At the r2SCAN+D4 level, GaP shows a Poisson's ratio (Hill average) of 0.239, a Vickers hardness (empirical estimate) of 8.871 GPa, a longitudinal speed of sound in a polycrystal of 6.397 km/s, a transverse speed of sound in a polycrystal of 3.747 km/s and an elastic Debye temperature of 455.8 K. Experimentally, it has a Poisson's ratio of 0.305 (298 K), a Knoop hardness of 9.45 GPa (25 g load, varies by ±1550 MPa with indenter orientation), a longitudinal speed of sound of 6.33 km/s, a transverse speed of sound of 3.75 km/s and a Debye temperature of 456 K (zincblende).
At the DFT (LDA) level, GaAs (lattice parameters set to GaP values) shows a Poisson's ratio (Hill average) of 0.324, a longitudinal speed of sound in a polycrystal of 5.553 km/s, a transverse speed of sound in a polycrystal of 2.834 km/s and an elastic Debye temperature of 350.0 K. Measurements on unstrained GaAs (F-43m) find a Poisson's ratio of 0.244 (isotropic average of measured elastic constants), a longitudinal speed of sound of 5.24 km/s and a transverse speed of sound of 3.35 km/s (300 K). Measurements on unstrained GaAs (zincblende, F-43m) find a Debye temperature of 344 K (300 K).